* tetragonal NpSbTe (space group No. 129): PET-OMat-S (machine-learned potential) volume 28.4 Å³ per atom
* CuAl2-type Cr2B, under 3 GPa pressure: HSE06 volume 9.0 Å³ per atom [lab value: Cr2B (I4/mcm) at ambient pressure: volume 9.67 Å³/atom (diffraction)]
* rock-salt ZnO (space group No. 225), uniaxial strain ∥ [001]: -0.75%: rigid-ion Morse (force field) volume 9.0 Å³ per atom [lab value: unstrained ZnO (P63mc): volume 11.90 Å³/atom (293 K, diffraction)]
* MgTa2S4 (space group Pnnm): HSE06 volume 17.7 Å³ per atom
* orthorhombic Mn5In (space group No. 65), uniaxial strain ∥ [010]: +2%: PBEsol lattice constant a 3.805 Å, lattice constant b 10.28 Å, lattice constant c 3.800 Å, density 8.701 g/cm³, mean distance to the nearest neighbour 2.415 Å, shortest distance from Mn to its first shell of neighbours 2.276 Å
* monoclinic W3Cu2Al4 (space group No. 12): PET-OMAD-S (machine-learned potential) bulk modulus 177 GPa
* tetragonal MnInAl2 (space group No. 139): r2SCAN-L volume 16.0 Å³ per atom
* monoclinic Fe4PtNi3 (space group No. 12): SevenNet-0 (machine-learned potential) volume 11.8 Å³ per atom
* monoclinic ordered GeS0.25Se0.75 (space group No. 6), uniaxial strain ∥ [010]: -1%: rev-vdW-DF2 calculated smallest direct gap 0.920 eV
* monoclinic IrSnTe (space group No. 14): PBEsol onset of strong absorption (10 per μm) 1.144 eV, reflectance at 589 nm 49.60 %, refractive index at 589 nm 4.998, extinction coefficient at 589 nm 1.922, refractive index at 193 nm 1.363, extinction coefficient at 193 nm 2.516
* cubic Ar (space group No. 229), under 2 GPa pressure: rVV10 mean electron effective mass 0.49 electron masses [lab value: Ar (solid, Fm-3m) at ambient pressure: electron mass 0.45 m_e (from Wannier series of methyl iodide impurity, impurity absorption spectra)]
* triclinic Zr8OsRu (space group No. 2), uniaxial strain ∥ [001]: -0.8%: r2SCAN lattice constant a 5.848 Å, lattice constant b 5.848 Å, lattice constant c 6.569 Å, density 8.192 g/cm³, mean distance to the nearest neighbour 2.821 Å, shortest distance from Os to its first shell of neighbours 2.818 Å